Measurements on MnGe (P213) find an ordered moment of 1.83 μB (B20 cubic, for Mn, 10 K, neutron powder diffraction) and a saturation moment per atom of 1 μB (cubic B20 (FeSi type), ceramic, high-field magnetisation).
Task: estimate the r2SCAN result for B20 manganese monogermanide.
Answer: largest local moment 3.19 μB, magnetization 0.00 T, magnitude of the spin polarization at the Fermi level 0.00 % and energetic preference for ferromagnetism over the lowest-lying alternative ordering -19 meV per magnetic atom

Q: What does r2SCAN give for UTi7N8 in Fm-3m?
A: The largest local moment is 0.35 μB, the magnetization is 0.10 T and the magnitude of the spin polarization at the Fermi level is 14 %.

Q: What does HSE06 give for Sr7ZnMn16F48 in P-31m?
A: The largest local moment is 4.28 μB, the magnetization is 0.00 T and the energetic preference for ferromagnetism over the lowest-lying alternative ordering is -3 meV per magnetic atom.

Task: estimate the r2SCAN result for Co2Ni in Pnma.
Answer: largest local moment 2.01 μB, magnetization 1.60 T, magnitude of the spin polarization at the Fermi level 68 % and energetic preference for ferromagnetism over the lowest-lying alternative ordering 161 meV per magnetic atom

Task: estimate the r2SCAN result for TiFeIr2 in Fm-3m.
Answer: largest local moment 3.35 μB, magnetization 0.88 T and magnitude of the spin polarization at the Fermi level 58 %

Task: estimate the r2SCAN result for Y2Ni7Pt48Zn7 in Fm-3m (remark: the magnetic order is undecided).
Answer: largest local moment 1.22 μB, magnetization 0.16 T and magnitude of the spin polarization at the Fermi level 1 %

Task: estimate the r2SCAN+rVV10 result for RuC16S7F48 in Cm (remark: the magnetic order is undecided).
Answer: largest local moment 0.89 μB, magnetization 0.02 T and energetic preference for ferromagnetism over the lowest-lying alternative ordering 0.0 meV per magnetic atom

Task: estimate the r2SCAN result for CoRhGa2 in P4/mmm.
Answer: largest local moment 0.81 μB, magnetization 0.00 T, magnitude of the spin polarization at the Fermi level 0.00 % and energetic preference for ferromagnetism over the lowest-lying alternative ordering -10 meV per magnetic atom

Task: estimate the r2SCAN+U result for NiFe2Si2O8 in P21/c.
Answer: largest local moment 3.99 μB, magnetization 0.00 T and energetic preference for ferromagnetism over the lowest-lying alternative ordering -69 meV per magnetic atom

Task: estimate the r2SCAN result for Pb12Ti11TcO35F in Fmm2.
Answer: largest local moment 2.20 μB, magnetization 0.00 T and energetic preference for ferromagnetism over the lowest-lying alternative ordering -4 meV per magnetic atom

Task: estimate the r2SCAN result for Mg3Ni4ScTi8O24 in R3.
Answer: largest local moment 1.58 μB, magnetization 0.20 T, magnitude of the spin polarization at the Fermi level 100 % and energetic preference for ferromagnetism over the lowest-lying alternative ordering 6 meV per magnetic atom

Task: estimate the r2SCAN result for Ca6Zr7Tc(BO3)14 in R-3 (remark: the magnetic order is undecided).
Answer: largest local moment 1.26 μB, magnetization 0.04 T and energetic preference for ferromagnetism over the lowest-lying alternative ordering 0.0 meV per magnetic atom

Measurements on MgFe2O4 (magnesioferrite, Fd-3m) find a saturation magnetisation of 0.138 T. Measurements on MgFe2O4 (spinel, Fd-3m) find an ordered moment of 2.48 μB (for Fe, Fe3+ on octahedral B site, 14 mol% Mg on A sites, neutron diffraction).
Q: What does r2SCAN give for MgFe2O4 in Imma?
A: The largest local moment is 3.79 μB, the magnetization is 0.00 T and the energetic preference for ferromagnetism over the lowest-lying alternative ordering is -316 meV per magnetic atom.

Task: estimate the r2SCAN result for Ba3Ir2O7 in I4/mmm.
Answer: largest local moment 0.36 μB, magnetization 0.00 T, magnitude of the spin polarization at the Fermi level 0.00 % and energetic preference for ferromagnetism over the lowest-lying alternative ordering -6 meV per magnetic atom

Q: What does r2SCAN give for NbMn2Co4Sn4 in P4/mmm?
A: The largest local moment is 3.88 μB, the magnetization is 0.00 T, the magnitude of the spin polarization at the Fermi level is 0.00 % and the energetic preference for ferromagnetism over the lowest-lying alternative ordering is -19 meV per magnetic atom.

Q: What does r2SCAN give for FeNi4Al in P4/mmm?
A: The largest local moment is 3.03 μB, the magnetization is 0.79 T, the magnitude of the spin polarization at the Fermi level is 57 % and the energetic preference for ferromagnetism over the lowest-lying alternative ordering is 11 meV per magnetic atom.

Task: estimate the r2SCANh result for Mn11IrSe12 in C2/m.
Answer: largest local moment 4.43 μB and magnetization 0.10 T

Task: estimate the r2SCAN+rVV10 result for NaBa5As2O in I4/mcm (remark: the magnetic order is undecided).
Answer: largest local moment 0.09 μB, magnetization 0.03 T and magnitude of the spin polarization at the Fermi level 76 %

Task: estimate the r2SCAN result for filled skutterudite LaFe4Sb12.
Answer: largest local moment 1.13 μB, magnetization 0.00 T, magnitude of the spin polarization at the Fermi level 0.00 % and energetic preference for ferromagnetism over the lowest-lying alternative ordering -16 meV per magnetic atom

Task: estimate the r2SCAN+rVV10 result for NbSeS in P321 (remark: the magnetic order is undecided).
Answer: largest local moment 0.46 μB, magnetization 0.15 T, magnitude of the spin polarization at the Fermi level 71 % and energetic preference for ferromagnetism over the lowest-lying alternative ordering 1 meV per magnetic atom

Task: estimate the r2SCAN result for FeNi11Al4 in I4/mmm.
Answer: largest local moment 2.96 μB, magnetization 0.38 T, magnitude of the spin polarization at the Fermi level 58 % and energetic preference for ferromagnetism over the lowest-lying alternative ordering 142 meV per magnetic atom

Q: What does r2SCAN give for Sr2RuMoO8 in I-4?
A: The largest local moment is 0.81 μB, the magnetization is 0.00 T and the energetic preference for ferromagnetism over the lowest-lying alternative ordering is -5 meV per magnetic atom.

Task: estimate the r2SCAN result for YNiPt2 in P63/mmc.
Answer: largest local moment 0.84 μB, magnetization 0.16 T, magnitude of the spin polarization at the Fermi level 36 % and energetic preference for ferromagnetism over the lowest-lying alternative ordering 9 meV per magnetic atom

Task: estimate the r2SCAN result for Sr2Am2O5 in Cmcm (remark: the magnetic order is undecided).
Answer: largest local moment 5.35 μB, magnetization 0.94 T and energetic preference for ferromagnetism over the lowest-lying alternative ordering 1 meV per magnetic atom